First-principles data

1. Hg2NiPdS4 (No. 15): r²SCAN+rVV10 volume per atom 20.1 Å³ per atom
2. Sr2Ag3Bi3S8 (No. 166): r2SCAN volume per atom 23.8 Å³ per atom
3. Ti2MnCo5B2 (No. 127): PBE volume per atom 10.6 Å³ per atom
4. VMoO5 (No. 129): PBE volume per atom 15.2 Å³ per atom [measured: VMoO5 (P4/n): volume 13.30 Å³/atom (diffraction)]
5. LiTaW3B5 (No. 2): PBE volume per atom 10.4 Å³ per atom
6. BaPtF6 (R-3): r2SCAN volume per atom 14.2 Å³ per atom
7. MgMn6Ge6 (P6/mmm): PBE volume per atom 14.3 Å³ per atom
8. ScPaF8 (No. 112): r2SCAN volume per atom 11.9 Å³ per atom